Computed values

According to r2SCAN+rVV10, Ba₈P₅I (space group I4̄) has a formation energy of -1.4 eV per atom.
At the DFT (r2SCAN) level, CsVO(SO4)2 (space group P21/c) shows a formation energy of -1.9 eV per atom.
At the DFT (r2SCAN) level, Y₂TaRu₅B₂ (space group P4/mbm) shows a formation energy of -0.5 eV per atom.
At the DFT (r2SCAN) level, KCmW₂O₈ (space group C2/c) shows a formation energy of -2.7 eV per atom.
According to DFT (r2SCAN), Ca₃PtP₂ (space group Pnma) has a formation energy of -1.2 eV per atom.
According to r2SCAN+U, CeAl2AmO6 (space group Imm2) has a formation energy of -3.5 eV per atom.
According to r2SCAN+rVV10, CsTl₄Sb₂ (space group Cmmm) has a formation energy of -0.2 eV per atom.
At the r2SCAN+rVV10 level, Cd[B(OH)₄]₂·2H₂O (space group P2/c) shows a formation energy of -1.4 eV per atom.
According to r2SCAN+rVV10, KSb (space group P21/c) has a formation energy of -0.6 eV per atom. Experimentally, KSb (P21/c) has a formation enthalpy of -82.42 kJ/mol (298.15 K, National Bureau of Standards selected value).
According to DFT (r2SCAN), Heusler alloy Ru₂TiGe has a formation energy of -0.8 eV per atom.
According to r2SCAN+rVV10, Ba₈PdAu₃ (space group R3̄m) has a formation energy of -0.5 eV per atom.
According to r2SCAN+rVV10, LaZnBi₂ (space group P4/nmm) has a formation energy of -0.6 eV per atom.
At the DFT (r2SCAN) level, Y₄CoCu₃ (space group P4/mmm) shows a formation energy of -0.2 eV per atom.
At the DFT (r2SCAN) level, KNa₂O(OH) (space group I4mm) shows a formation energy of -1.4 eV per atom.
At the r2SCAN+rVV10 level, Tl₂PuSnTe₄ (space group P2/m) shows a formation energy of -0.6 eV per atom.
According to DFT (r2SCAN), Sr2Cu2GaAlO7 (space group Ima2) has a formation energy of -2.2 eV per atom.